Simulation summary

Crystal; Symmetry; Case; experiment; Theory; Remark; Result
monoclinic Bi₃AuCo; P2₁/m; -1% isotropic strain within the (001) plane; -; HISS+SOC; -; electronic DOS in a window of about ±0.2 eV centered on the Fermi energy 0.299 states/eV per atom
cubic RhMnTe; F4̄3m; -; -; PBEsol; -; "elastic stiffness c12 114.3 GPa; elastic stiffness c44 33.16 GPa; maximum local spin moment 3.793 μB; ν (Hill average) 0.400; longitudinal sound velocity v_l (polycrystalline) 4.399 km s⁻¹; S-wave velocity of the polycrystalline material 1.797 km s⁻¹"
trigonal Ga₄P₂AsSb; P3m1; ε_[11̄00] = -1%, uniaxial; -; GFN1-xTB (tight binding); -; "strain energy 0.563 meV/atom; σ (uniaxial, tension positive) -0.788 GPa"
orthorhombic PtGe₂; Pnnm; -; -; WC; -; electronic DOS in a window of about ±0.2 eV centered on the Fermi energy 0.365 states/eV per atom
trigonal Al₂TaHf₃; P3̄m1; -; -; HSEsol; -; mean atomic volume 18.7 Å^3/atom
rhombohedral MgCa₄Te₅; R3̄m; -; -; PET-OMAD-S (machine-learned potential); -; "Voigt–Reuss–Hill shear modulus 25.83 GPa; Hill Young's modulus E_H 63.76 GPa; elastic stiffness c11 70.76 GPa; elastic stiffness c12 20.77 GPa; elastic stiffness c13 26.86 GPa; elastic stiffness c33 69.58 GPa"
cubic MgNaSb; F4̄3m; -; MgNaSb (P4/nmm): volume = 27.57 Å³/atom (diffraction); r2SCAN; -; mean atomic volume 27.8 Å^3/atom
hexagonal Ga₃Ru₂Ca; P6/mmm; -; -; r2SCAN; -; theoretical VBM–CBM gap 0.00 eV
tetragonal NiPtCo₂Cu₂; P4/mmm; +1% biaxial strain parallel to (001), zero out-of-plane strain; -; r2SCAN; -; lowest optical-branch frequency at the BZ center (negative for an imaginary mode) 76.16 cm⁻¹
α-Ti; P6₃/mmc; -; resistivity = 45.35 μΩ cm (α, hexagonal close-packed, single crystal, in the basal plane, 298 K), resistivity = 48 μΩ cm (hexagonal, single crystal, along c, 298 K), electron–phonon coupling constant = 0.38 (empirical, from tunnelling, Tc and specific heat); PBEsol; doubtful; "phonon contribution to the basal-plane electrical resistivity at room temperature 58.32 μΩ-cm; ρ_c (phonon-limited, 300 K) 53.98 μΩ-cm; electron-phonon interaction constant lambda 0.739; electron MFP at room temperature 2.376 nm"
CsRbPtH2; R3m; -; -; LDA; -; E_f -0.36 eV/atom
rhombohedral BaGeO₃; R3̄; -0.5% isotropic strain within the (112̄0) plane; -; HISS; -; theoretical VBM–CBM gap 6.03 eV
orthorhombic In₄Sb₃Bi; Amm2; -; -; PBEsol; -; lowest optical-branch frequency at the BZ center (negative for an imaginary mode) 22.90 cm⁻¹
Sc2MnAuC; P4/mmm; at 2 GPa; -; HSE06; not the ground state; theoretical VBM–CBM gap 0.00 eV
tetragonal B₂CO; I4̄2d; at 5 GPa; -; LDA; -; theoretical direct band gap 3.591 eV
RbLi2O3; Imm2; -; -; vdW-DF2; -; mean atomic volume 15.0 Å^3/atom